First-principles data

| formula | symmetry | system | method | result | measured |
|---|---|---|---|---|---|
| zinc-blende AlP | F-43m | start: r²SCAN | GW (G₀W₀@r2SCAN) | calculated energy band gap 2.72 eV | band gap = 2.45 eV (300 K, indirect absorption edge) |
| hexagonal Laves phase ReBe2 | - | - | DFT (PBE) | calculated density 11.48 g/cm^3; decomposition energy (negative if stable) -241 meV per atom; E_coh 5.47 eV per atom; total DOS at the Fermi energy 0.35 per eV per atom | density = 11.632 g/cm³ (X-ray density) |
| Ba2AgBSe4 | C222 | - | r2SCAN+rVV10 | total magnetic moment per atom 0.00 Bohr magnetons per atom | - |
| PbBiO2I | C2/m | - | HSE06 hybrid DFT | calculated Eg (direct) 3.09 eV | - |
| cubic RbBH4 | F-43m | - | HSE06 hybrid DFT | calculated energy band gap 7.34 eV | - |
| LiCoGe | P63/mmc | - | r2SCAN meta-GGA | calculated density 6.34 g/cm^3; E_coh 3.50 eV per atom; total DOS at the Fermi energy 0.63 per eV per atom | - |
| Pd5InAs | P4/mmm | - | r2SCAN meta-GGA | formation energy per atom -0.53 eV per atom | - |
| LiMn2Zn2P3 | P3m1 | - | r2SCAN+rVV10 | maximum on-site magnetic moment 3.89 μB; Js 0.00 T; FM stabilisation energy against the most favourable competing order -316 meV per magnetic atom | - |
| InSbS3 | Pnma | - | HSE06 hybrid DFT | calculated Eg (direct) 2.27 eV | - |
| Rb2CuVCl6 | C2/m | - | r2SCAN+rVV10 | calculated density 3.40 g/cm^3; decomposition energy (negative if stable) 0 meV per atom; E_coh 3.64 eV per atom | - |
| LaCrOTe2 | Pnma | - | r2SCAN meta-GGA | calculated density 6.63 g/cm^3; decomposition energy (negative if stable) 19 meV per atom; E_coh 4.82 eV per atom | - |
| Li(NH3)Br | P21/m | - | r2SCAN+rVV10 | formation energy per atom -0.84 eV per atom | - |
| CsCuWS4 | I-4 | - | DFT (PBE) | calculated density 4.12 g/cm^3; decomposition energy (negative if stable) -24 meV per atom; E_coh 4.34 eV per atom | - |
| NpPdAs | P63/mmc | - | r2SCAN meta-GGA | calculated energy band gap 0.00 eV | - |
| KYSe2 | Fd-3m | - | r2SCAN meta-GGA | formation energy per atom -2.02 eV per atom | - |
| La2Ga2Br | R-3m | - | DFT (PBE) | total magnetic moment per atom 0.00 Bohr magnetons per atom | - |
| ZnSO4 | I-4 | - | DFT (PBE) | total magnetic moment per atom 0.00 Bohr magnetons per atom | - |
| Ba2CaBiO6 | R-3 | - | DFT (PBE) | calculated density 6.18 g/cm^3; decomposition energy (negative if stable) 42 meV per atom; E_coh 4.73 eV per atom; total DOS at the Fermi energy 0.64 per eV per atom | - |
| Li2ZrCl6 | R-3 | - | r2SCAN+rVV10 | volume 22.3 Å3/atom | - |
| Tl2YAgTe3 | P21/m | - | r2SCAN+rVV10 | K0 35 GPa | - |
| sarcopside-type Ni3(PO4)2 | - | - | r2SCAN+rVV10 | maximum on-site magnetic moment 1.67 μB; Js 0.00 T; FM stabilisation energy against the most favourable competing order -8 meV per magnetic atom | - |
| PbBe4O5 | P-421m | - | r2SCAN+rVV10 | K0 68 GPa | - |
| AgAsSe2 | Cc | - | r2SCAN meta-GGA | volume 23.8 Å3/atom | AgAsSe2 (R-3m): volume = 22.54 Å³/atom (diffraction) |
| HS2O3Cl3 | P1 | - | r2SCAN+rVV10 | volume 19.2 Å3/atom | - |
| MoMnB2 | I41md | - | r2SCAN meta-GGA | shear modulus μ 181 GPa; Young's modulus 437 GPa | - |
| V2Ir6B | Fm-3m | - | r2SCAN meta-GGA | volume 13.4 Å3/atom | - |
| BaLa2O4 | Fd-3m | - | r2SCAN meta-GGA | K0 93 GPa | - |
| Ag2SnF6 | P-31m | - | HSE06 hybrid DFT | calculated energy band gap 3.16 eV | - |
| Cs2ZrF6 | R-3m | - | r2SCAN meta-GGA | calculated density 4.20 g/cm^3; decomposition energy (negative if stable) 15 meV per atom; E_coh 5.05 eV per atom | - |
| Mn9O10 | P2 | - | r2SCAN+U | calculated Eg (direct) 0.76 eV | - |
| Y3NCl6 | P-1 | - | r2SCAN+rVV10 | calculated density 3.44 g/cm^3; decomposition energy (negative if stable) 27 meV per atom; E_coh 5.14 eV per atom | - |
| Sr2As2O7 | C2/m | - | r2SCAN+rVV10 | total magnetic moment per atom 0.00 Bohr magnetons per atom | - |